Simulation summary

With MACE-MPA-0 (machine-learned potential), we obtain for a neutral O interstitial in Zn2SeTe (Cm) (under -1.5% of biaxial strain in the (11-20) plane, 32-atom cell, from the pure elements) a formation enthalpy of -0.26 eV.
Calculations on a film with its surfaces parallel to the (0001) planes of Cu$_3$Sn (film thickness ~8 Å) with PBEsol yield a DOS within ~0.2 eV of E$_F$ of 0.283 states/eV per atom.
With HSE06, we obtain for Al3NPAs (Imm2) a calculated maximum bandgap in the neighbourhood of the Fermi energy of 1.201 eV and a calculated HOMO-LUMO gap of 1.201 eV.
With HSE06, we obtain for a two-dimensional crystal of boron arsenide (P6$_3$/mmc) (2L) an ionisation energy of 5.25 eV.
Calculations on a F dopant on an O site (site 3 of 3) in Mg$_4$O$_5$Zn (R-3m) (1/20 substitution) with HSEsol yield a calculated maximum bandgap in the neighbourhood of the Fermi energy of 3.714 eV and a calculated HOMO-LUMO gap of 0.000 eV.
Calculations on Cd4Se3S (P-43m) with r²SCAN yield a transverse elastic wave velocity in the polycrystal of 1.714 km/s and a θ$_D$^el of 189.3 K.
With revPBE+D3, we obtain for the A-type lutetium oxide (0001) surface (P-3m1) (slab thickness = 11.5 Å) an E$_{vac}$ − E$_{CBM}$ of 2.42 eV. Measurements on Lu2O3 (Ia-3) find an electron affinity of 2 eV.
With PBE, we obtain for Al$_3$N$_4$Sc (Cm) a mean atomic volume of 11.6 Å³/atom.
With LDA, we obtain for an As atom occupying a Se lattice site in In4 S1 Se1 Te2 (P3m1, No. 156) (1/4 substitution) (remark: doubtful) a total spin magnetic moment of the cell of 0.000 μ_B and a maximum site-projected spin moment of 0.000 μ_B.
With LDA, we obtain for neutral Mo on the W site in MoSe$_4$W (C2/m) (24-atom cell, μ$_i$ = μ$_i$(pure element)) (remark: doubtful: it includes the strain energy of another functional's geometry) a formation enthalpy of -0.36 eV.
Calculations on the Zr_{Er} defect in ErYFe4 (No. 216) (1/4 substitution) with PBE yield an a of 7.209 Å, a mean dopant-site bond length (CN = 16) of 2.997 Å and a volume change per atom of -1.022 %.
Calculations on a neutral S self-interstitial in Pb$_3$S$_5$Sn$_2$ (C2/m) (30-atom cell, μ$_i$ = μ$_i$(pure element)) with AM05 (remark: doubtful: it includes the strain energy of another functional's geometry) yield a formation enthalpy of 1.57 eV.
Calculations on magnesium telluride (F-43m) with r²SCAN yield a mean atomic volume of 33.7 Å³/atom. In the lab, MgTe (P63mc) shows a volume of 32.42 Å³/atom (diffraction).
Calculations on GeSi$_{14}$Sn (P-42m) with PBE yield an a of 5.567 Å and a c-axis lattice parameter of 11.10 Å.
Calculations on a Ga dopant on a Sn site in kesterite-type CZTS (1/4 substitution) with r²SCAN yield a substitutional energy of -0.78 eV.
Calculations on a P dopant on a Ge site in CGeSn$_2$ (P-4m2) (1/8 substitution) with r²SCAN yield a DOS within ~0.4 eV of E$_F$ of 0.135 states/eV per atom.